Computed values

- Sn3Ge8Si3 (space group Cm), +2.25% uniaxial strain along [001], other dimensions held: DFT-PBE mean distance to the nearest neighbour 2.512 Å, shortest distance from Sn to its first shell of neighbours 2.605 Å, longest distance from Sn to its first shell of neighbours 2.830 Å
- Rh (space group Fm-3m): DFT-PBE elastic constant C44 185.6 GPa, Poisson's ratio (Hill average) 0.252, longitudinal speed of sound in a polycrystal 6.176 km/s, transverse speed of sound in a polycrystal 3.555 km/s, elastic Debye temperature 486.8 K; vs measured: C44 = 184.1 GPa (single crystal, 300 K), Poisson's ratio = 0.26 (polycrystal, 295 K), longitudinal speed of sound = 6.194 km/s (298 K), transverse speed of sound = 3470 m/s, Debye temperature = 480 K (compiled low-temperature limit)